As measured, TbVO4 (I41/amd) has a volume of 13.58 Å³/atom (diffraction). When TbVO4 [I41/amd] is calculated with r²SCAN0, the volume is 13.2 Å³ per atom.
When PtSc (Pm-3m) is measured, the volume is 17.48 Å³/atom (diffraction). When B2 PtSc is calculated with HSE06, the volume is 17.8 Å³ per atom.
Measurements on Cr2CdSe4 (Fd-3m) find a volume of 22.07 Å³/atom (diffraction). We ran PBE+D3 on spinel Cr₂CdSe₄ (remark: D3 may have made this false) and found that its volume is 21.9 Å³ per atom.
When FeSO4 (Pnma) is measured, the volume is 11.81 Å³/atom (293 K, diffraction). We ran optB86b-vdW on β-FeSO₄ and found that its volume is 11.8 Å³ per atom.
Measurements on CsF (Fm-3m) find a volume of 27.11 Å³/atom (diffraction). We ran r²SCAN+rVV10 on rocksalt CsF and found that its volume is 26.3 Å³ per atom.
Measurements on VDyO4 (I41/amd) find a volume of 13.34 Å³/atom (diffraction). When zircon-type VDyO₄ is calculated with LDA, the volume is 12.7 Å³ per atom.
Experiment gives NaB15 (Imma) a volume of 7.92 Å³/atom (diffraction). When sodium boride (NaB₁₅) [Imma, No. 74] is calculated with r2SCAN, the volume is 7.9 Å³ per atom.
Experimentally, Ag2Te (P21/c) has a volume of 22.58 Å³/atom (295 K, diffraction). We ran r²SCANh on β-Ag₂Te and found that its volume is 23.1 Å³ per atom.
Experiment gives LaTe (Fm-3m) a volume of 33.32 Å³/atom (diffraction). When rocksalt LaTe is calculated with HSE06, the volume is 33.6 Å³ per atom.
In experiments on SbSI (Pnma), the volume is 29.73 Å³/atom (diffraction). When paraelectric SbSI [Pnma] is calculated with OFR2, the volume is 29.9 Å³ per atom.
When Re2Al [I4/mmm] is calculated with MACE-MPA-0 (a learned potential that was trained on PBE), at its own relaxed structure and not DFT's, the volume is 14.3 Å³ per atom.
In the lab, SnPtMn (F-43m) shows a volume of 20.48 Å³/atom (diffraction). We ran MACE-MPA-0 (a learned potential that was trained on PBE), at its own relaxed structure and not DFT's on half-Heusler SnPtMn [F4̄3m, No. 216] and found that its volume is 20.5 Å³ per atom.
In the lab, TiS2 (P-3m1) shows a volume of 19.14 Å³/atom (diffraction). We ran HSE06+D3 on 1T-TiS₂ [P3̄m1, No. 164] and found that its volume is 17.9 Å³ per atom.
As measured, CdBiO2Cl (P21/m) has a volume of 18.65 Å³/atom (293 K, diffraction). We ran r2SCAN on CdBiO₂Cl [P2₁/m, No. 11] and found that its volume is 19.0 Å³ per atom.
In experiments on Sb (R-3m), the volume is 29.96 Å³/atom (4 K, diffraction). We ran OFR2 on rhombohedral Sb [R-3m] and found that its volume is 30.1 Å³ per atom.
Experiment gives RbH2PO4 (Fdd2) a volume of 13.04 Å³/atom (diffraction). When RbH2PO4 [I-42d] is calculated with r2SCAN, the volume is 13.0 Å³ per atom.
When Mg3SrSiN4 (I41/a) is measured, the volume is 12.40 Å³/atom (293 K, diffraction). When Mg₃SrSiN₄ [I4₁/a, No. 88] is calculated with vdW-DF2, the volume is 13.1 Å³ per atom.
In experiments on MgNaF3 (Pnma), the volume is 11.20 Å³/atom (175 K, diffraction). We ran vdW-DF2 on neighborite (MgNaF₃) and found that its volume is 11.8 Å³ per atom.
Measurements on ZrSi (Pnma) find a volume of 17.41 Å³/atom (diffraction). When FeB-type ZrSi is calculated with rev-vdW-DF2, the volume is 17.6 Å³ per atom.
Experimentally, CrSrO4 (P21/c) has a volume of 14.26 Å³/atom (diffraction). When monazite-type CrSrO₄ is calculated with AM05, the volume is 14.4 Å³ per atom.
In experiments on PtHg (P4/mmm), the volume is 16.88 Å³/atom (diffraction). When PtHg intermetallic [P4/mmm, No. 123] is calculated with revPBE, the volume is 18.4 Å³ per atom.
Experimentally, Tl4Nb2S11 (P-1) has a volume of 25.44 Å³/atom (diffraction). When thallium niobium sulfide (Tl₄Nb₂S₁₁) [P1̄, No. 2] is calculated with revTPSS, the volume is 26.3 Å³ per atom.
When RhSe2 (Pa-3) is measured, the volume is 17.84 Å³/atom (diffraction). We ran vdW-DF-cx on pyrite-type RhSe₂ [Pa3̄, No. 205] and found that its volume is 18.2 Å³ per atom.
Experimentally, Nb5Si3 (I4/mcm) has a volume of 15.91 Å³/atom (diffraction). We ran HSEsol on niobium silicide (Nb₅Si₃) [I4/mcm, No. 140] and found that its volume is 15.7 Å³ per atom.
In the lab, ZnCu (Pm-3m) shows a volume of 12.77 Å³/atom (diffraction). We ran r²SCAN+rVV10 on beta-brass (ZnCu) and found that its volume is 12.3 Å³ per atom.
In experiments on YF3 (Pnma), the volume is 11.95 Å³/atom (diffraction). When orthorhombic YF₃ [Pnma, No. 62] is calculated with MACE-MPA-0 (a learned potential that was trained on PBE), at its own relaxed structure and not DFT's, the volume is 13.1 Å³ per atom.
When lanthanum silicide (La₃Si₂) [P4/mbm, No. 127] is calculated with PET-OMat (a learned potential that was trained on PBE), at its own relaxed structure and not DFT's, the volume is 28.0 Å³ per atom.
We ran LAK on LuAu2 [I4/mmm] and found that its volume is 21.0 Å³ per atom.
Experimentally, PrB6 (Pm-3m) has a volume of 10.00 Å³/atom (diffraction). When praseodymium boride (PrB₆) [Pm3̄m, No. 221] is calculated with PBE0, the volume is 10.1 Å³ per atom.
Experimentally, Ni2Si (Pnma) has a volume of 10.92 Å³/atom (diffraction). When delta-Ni₂Si is calculated with r2SCAN, the volume is 10.7 Å³ per atom.
In experiments on VB2 (P6/mmm), the volume is 7.82 Å³/atom (diffraction). We ran r²SCANh on AlB2-type VB₂ [P6/mmm, No. 191] and found that its volume is 7.7 Å³ per atom.
In the lab, Cr2ZnS4 (Fd-3m) shows a volume of 17.78 Å³/atom (diffraction). We ran OFR2 on spinel Cr₂ZnS₄ [Fd3̄m, No. 227] and found that its volume is 17.4 Å³ per atom.